Calculated properties

## NiPtSi2(010) surface (Pmc2_1), 11.5 Å film
LDA results
electron work function: 5.0 eV

## InCuRuCr(110) surface (P4mm), 9.1 Å film
PBEsol results
remark: not the ground state; doubtful: the cells may differ in a second way, such as a distortion that only some of them made, so their differences needn't come from the stated change
electron work function: 4.6 eV

## CoFe, (110) film, about 10 Å thick, with Ti for the outermost Fe
PBE results
remark: doubtful
electron work function: 4.2 eV

## W2Mo (I4/mmm), (001) surface, 14.2 Å film
PBEsol results
electron work function: 4.2 eV

## NiPdSi2, (010) film, about 12 Å thick (on the ordered crystal's own axes), with Ru for the outermost Pd
optB88-vdW results
electron work function: 4.2 eV

## half-Heusler PtMnSb(110) surface, 11.0 Å film
PBEsol results
electron work function: 4.4 eV

## NbTiGe4(110) surface (F222), 4.4 Å film
PBE results
electron work function: 4.1 eV

## IrWO4(010) surface (Cmmm), 10.0 Å film
PBEsol results
electron work function: 4.8 eV

## osbornite (TiN), (001)-oriented surface, 8.4 Å film
r2SCAN results
electron work function: 2.7 eV
experimental value: TiN (Fm-3m): work function = 3.75 eV

## Ta3S5Te (Cm), sheet, 1 layer
PBE+D3(BJ) results
remark: doubtful
electron work function: 5.2 eV

## PtZrSi(110) surface (F-43m), 6.5 Å film
rSCAN results
electron work function: 4.0 eV

## WSiC2(11-20) surface (R3m), 7.8 Å film
PBEsol results
electron work function: 4.8 eV

## RuSeTe(100) surface (Pmn2_1), 7.9 Å film
optB86b-vdW results
remark: doubtful
electron work function: 5.0 eV

## SnPbSe2Te (R3m), sheet, 2 layers
r2SCAN+rVV10 results
remark: doubtful
electron work function: 4.9 eV

## ZrTi3 (P63/mmc), (0001) surface, 9.4 Å film
PBE results
electron work function: 4.3 eV

## HgAg2Sr(001) surface (Cmcm), 15.1 Å film
PBE results
electron work function: 3.7 eV

## VPt3 (Pm-3m), (111) surface, 9.0 Å film
PBE results
electron work function: 5.2 eV

## TlNa, (001) film, about 8 Å thick
revPBE+D3(BJ) results
electron work function: 2.9 eV

## ordered W0.5Mo0.5N(100) surface (Imm2), 8.6 Å film
PBE results
electron work function: 4.4 eV

## NiCoBaAs2(100) surface (I-4m2), 7.9 Å film
PBEsol results
electron work function: 3.6 eV

## MoTiN2(10-10) surface (P-3m1), 9.7 Å film
LDA results
electron work function: 4.5 eV

## Sn2HfCdAu2(11-20) surface (R3m), 6.9 Å film
PBE results
electron work function: 4.4 eV

## IrTe2(010) surface (C2/m), 4.0 Å film
RPBE results
electron work function: 4.3 eV
experimental value: IrTe2 (P-3m1): work function = 5.3 eV (single crystal, (001) face, 298 K, photoemission secondary-electron edge)

## anti-NiAs-type NbN(10-10) surface, 7.7 Å film
optB88-vdW results
electron work function: 3.7 eV
experimental value: NbN (phase not stated): work function = 3.92 eV